Simulation summary

Formula & Symmetry & System & Method & Remark & Result & experiment \\
\hline
FeNi$_2$Ge & P4/mmm, tetragonal & (001) biaxial strain, ε = -1% & DFT (PBEsol) & not the ground state & strain perpendicular to the (001) plane 0.957 % & - \\
TaNbMo$_2$Ir$_4$Si$_4$ & Pm, monoclinic & (001) biaxial strain, ε = -2.4% & PET-OMat-S (machine-learned potential) & - & average volume per atom 14.3 Å3/atom & - \\
MgZnAsI & P3m1, trigonal & - & DFT (PBEsol) & - & average electron effective mass 0.16 mₑ & - \\
titanium disulphide & P-3m1, trigonal & +2.4% [1-100] uniaxial strain & optB88-vdW & - & average volume per atom 19.5 Å3/atom & unstrained TiS2 (P-3m1): volume 19.14 Å³/atom (diffraction) \\
WMoSe4 & Pmmn & - & r²SCAN+D3(BJ)-ATM & - & average volume per atom 20.8 Å3/atom & - \\
Pd$_2$GeSi & Pmn2$_1$, orthorhombic & - & DFT (r2SCAN) & - & largest Ge–ligand distance in the first coordination shell 2.867 Å & - \\
gadolinium copper oxide & I4/mmm, tetragonal & - & DFT (PBE) & doubtful & density of states within about 0.2 eV of the Fermi energy 0.109 states/eV per atom; DOS spin polarization near E$_F$ 8.87 % & - \\
TiWC & P3m1, trigonal & at 2.5 GPa & PET-MAD-S 1.6 (machine-learned potential) & without LO-TO splitting & highest optical phonon frequency at Γ 675 1/cm & - \\
LiBaP & P-6m2 & - & DFT (PBE) & - & formation energy from the elements -0.92 eV atom⁻¹ & - \\
BaTiO3 & Amm2 & +3% biaxial strain in the (001) plane & DFT (PBEsol) & - & average volume per atom 13.3 Å3/atom & unstrained BaTiO3 (Amm2): volume 12.85 Å³/atom (diffraction) \\
iridium(IV) oxide & - & two-dimensional crystal & DFT (PBEsol) & without LO-TO splitting & highest optical phonon frequency at Γ 561 1/cm & - \\
Ti5SnN6 & C2/m & - & DFT (PBEsol) & - & unit cell dimension a 5.242 Å; b lattice parameter 9.108 Å; cell parameter along the c axis 5.252 Å; volumetric mass density 6.198 g cm⁻³; mean nearest-neighbour distance 2.132 Å; conventional unit cell angle β 109.1 ° & - \\
MnZn$_6$ & Cmmm, orthorhombic & - & PET-OMat-S (machine-learned potential) & - & bulk modulus B 74 GPa & - \\
Nb$_4$S$_3$Se$_5$ & P3m1, trigonal & (0001) biaxial strain, ε = +3% & GFN1-xTB (tight binding) & - & strain-induced change in total energy 11.68 meV per atom; half-trace of the in-plane stress tensor (compression negative) 3.273 GPa & - \\
Ru$_4$Ir$_3$ & R-3m, rhombohedral & - & PET-OMat-S (machine-learned potential) & - & Voigt–Reuss–Hill shear modulus 203.1 GPa; modulus of elasticity (Hill average) 501.0 GPa; elastic stiffness coefficient c$_{11}$ 621.4 GPa; elastic stiffness coefficient c$_{12}$ 184.4 GPa; elastic stiffness coefficient c$_{13}$ 138.7 GPa; elastic stiffness coefficient c$_{33}$ 652.4 GPa & - \\
Mg$_3$PAs & Pmm2, orthorhombic & (010) biaxial strain, ε = +1.5% & DFT (LDA) & - & average volume per atom 23.1 Å3/atom & - \\